Calculated properties

1. Ca3CoO in Pm-3m, no. 221: PET-OMat-S (machine-learned potential) average volume per atom 22.2 A^3/atom
2. LaAu4Sn3 in P4/mmm, no. 123: DFT-r2SCAN average volume per atom 23.8 A^3/atom
3. VCo in P4/nmm, no. 129: DFT-r2SCAN average volume per atom 12.0 A^3/atom
4. Sn3Ge3SeS3Te2 in P1, no. 1: PET-OMAD-S (machine-learned potential) average volume per atom 24.5 A^3/atom
5. Y2FeAu in P4/mmm, no. 123, (001)-plane biaxial strain: -1.5%: SevenNet-0 (machine-learned potential) average volume per atom 21.6 A^3/atom
6. wurtzite-stannite Cu2CdSiS4, (010)-plane biaxial strain: +0.75%: DFT-PBEsol average volume per atom 18.9 A^3/atom; vs lab value: unstrained Cu2CdSiS4 (Pmn21): volume 19.24 Å³/atom (diffraction)
7. PdCrSe4 in P2/m, spins ferromagnetic: rev-vdW-DF2 average volume per atom 20.1 A^3/atom
8. selenium dioxide (SeO2) in Pmc21, no. 26, (010)-plane biaxial strain: -2%: r2SCAN+D3(BJ) average volume per atom 13.6 A^3/atom; vs lab value: unstrained SeO2 (P42/mbc): volume 14.75 Å³/atom (286 K, diffraction)
9. GaAuTe2 in R-3m, no. 166: DFT-r2SCAN average volume per atom 24.3 A^3/atom
10. PbGe5 in P21/m, no. 11: DFT-r2SCAN average volume per atom 25.6 A^3/atom
11. ZnIr2Ge in Fm-3m: DFT-PBEsol average volume per atom 13.7 A^3/atom
12. Cr2MoCo5 in Cmmm, no. 65: AM05 average volume per atom 10.8 A^3/atom
13. tellurium tetrabromide (TeBr4) in I41/amd, no. 141: rev-vdW-DF2 average volume per atom 33.9 A^3/atom
14. ZnSnAsP in I212121, no. 24, uniaxial strain ε = +1.2% along [100]: DFT-PBEsol average volume per atom 23.7 A^3/atom
15. A15 V3Co, (110)-plane biaxial strain: +1%: DFT-PBEsol average volume per atom 12.2 A^3/atom
16. Mg2Zn3Se5 in Imm2: SevenNet-0+D3(BJ) (machine-learned potential) average volume per atom 24.0 A^3/atom
17. Co5Cu3 in R-3m, no. 166, (0001)-plane biaxial strain: +2.25%: PET-OMat-S (machine-learned potential) average volume per atom 11.6 A^3/atom
18. Ni5CdP in P4/mmm, no. 123: DFT-r2SCAN average volume per atom 12.1 A^3/atom
19. GeAsSe in Pnna, no. 52, uniaxial strain ε = +4.5% along [100]: rev-vdW-DF2 average volume per atom 26.1 A^3/atom; vs lab value: unstrained GeAsSe (Pnna): volume 24.94 Å³/atom (diffraction)
20. HfTiZr4Si4 in P4/m, no. 83, (001)-plane biaxial strain: +1%: DFT-HSE06 average volume per atom 18.2 A^3/atom
21. VPd5As in P4/mmm, no. 123: DFT-PBEsol average volume per atom 15.1 A^3/atom
22. In3Ga2As5 in I-4m2: DFT-PBEsol average volume per atom 26.0 A^3/atom
23. Sr2Ag2TiSe5 in C2/m, no. 12: SevenNet-l3i5 (machine-learned potential) average volume per atom 25.0 A^3/atom
24. Au2InAsSe4 in I-4, no. 82: PET-OMat-S (machine-learned potential) average volume per atom 28.5 A^3/atom
25. La4FeCuCo2Ge8 in Cm, no. 8, (001)-plane biaxial strain: -3%: DFT-HSE06 average volume per atom 18.6 A^3/atom
26. Ba2CaRuSe6 in I4/m, no. 87, (001)-plane biaxial strain: +2.4%: DFT-PBEsol average volume per atom 27.7 A^3/atom
27. Ag3Cd2AsO6 in C2/m, no. 12: DFT-HSE06 average volume per atom 14.1 A^3/atom
28. Ga2Al2AsSb3 in Pmm2, Pmm2 order: DFT-HSE06 average volume per atom 27.5 A^3/atom
29. CdHg3S2Te2 in R3m, no. 160, uniaxial strain ε = -1% along [1-100]: DFT-PBEsol average volume per atom 29.7 A^3/atom
30. HfNbGe2 in P-6m2, no. 187, 5 GPa: MACE-MPA-0 (machine-learned potential) average volume per atom 18.1 A^3/atom
31. Y2RePt3Si4 in P-4m2, no. 115, (001)-plane biaxial strain: +3%: DFT-r2SCAN average volume per atom 17.6 A^3/atom
32. Cu3Au-type HfPt3: DFT-PBEsol average volume per atom 15.8 A^3/atom; vs lab value: HfPt3 (P63/mmc): volume 15.83 Å³/atom (diffraction)